DFT results

| formula | space group | case | method | remark | ε∞ | experimental value |
|---|---|---|---|---|---|---|
| rock-salt KBr | Fm-3m | on the r2SCAN+rVV10 structure | r²SCAN | - | 2.48 | electronic permittivity 2.33 (NaCl type) |
| stibiocolumbite (NbSbO₄) | - | - | B3LYP | - | 4.91 | - |
| HgIn₂Te₄ | I4̄2m | - | PBE | - | 11.6 | electronic permittivity 8.57 (defect stannite, single crystal, in the basal plane, 300 K, infrared reflectivity) |
| SmPO4 | P21/c | - | PBE0 | - | 3.16 | - |
| huebnerite manganese tungstate | - | - | HSE06 | - | 4.60 | electronic permittivity 6.25 (monoclinic wolframite-type, single crystal, along c, 10 K, polarized infrared reflectivity) |
| SrGa₂S₄ (strontium thiogallate) | Fddd | - | BLYP | - | 5.06 | - |
| 1:2 ordered perovskite barium magnesium tantalate | - | - | RPBE | - | 4.50 | - |
| calcite-type iron carbonate | - | based on the r2SCAN crystal structure | HSE06 | on the structure from r²SCAN | 3.22 | - |
| tetragonal barium peroxide | I4/mmm | - | PBE+D3 | - | 3.56 | - |
| green phase Gd211 | - | - | PBE | - | 6.70 | - |
| BiMg₂VO₆ | Pnma | - | LDA | - | 4.17 | - |
| lime (CaO) | - | - | PBE | - | 3.79 | electronic permittivity 3.27 |
| Ba9SrTi10O30 | P4 | - | LDA | - | 6.38 | - |
| green phase BaTm₂CuO₅ | - | - | B3LYP | - | 4.19 | - |
| ilmenite nickel(II) titanate | - | - | HSE06+D3 | D3 may have made this false | 5.11 | - |
| CaWO₄ (calcium tungstate) | I4₁/a | - | r2SCAN+D3 | - | 3.64 | electronic permittivity 3.5 (single crystal, along c) |
| Sr₂CuO₂Br₂ | I4/mmm | structure optimized with r2SCAN+rVV10+U | r2SCAN+U+rVV10 with independent particles and r2SCAN+U+rVV10's gap | - | 4.61 | - |
| alpha-CsCl | Pm-3m | - | r2SCAN+rVV10 | - | 2.79 | electronic permittivity 2.6 (table mostly at 300 K) |
| BiNbO4 | Pnna | - | PBE0 | - | 5.04 | - |
| spinel silver molybdate | - | - | LDA | - | 6.11 | - |
| jacobsite (manganese ferrite) | - | lattice parameters and atomic positions from r2SCAN+U | r2SCAN+U with independent particles and HSE06's gap | - | 5.35 | - |
| BaSm₂ZnO₅ | Pnma | - | LDA | - | 4.74 | - |
| bismuthinite (Bi2S3) | Pnma | - | r2SCAN0 | - | 9.25 | electronic permittivity 10.9 (orthorhombic) |
| γ-CuI | F-43m | - | r2SCAN+rVV10 | - | 5.77 | electronic permittivity 5.5 (zincblende) |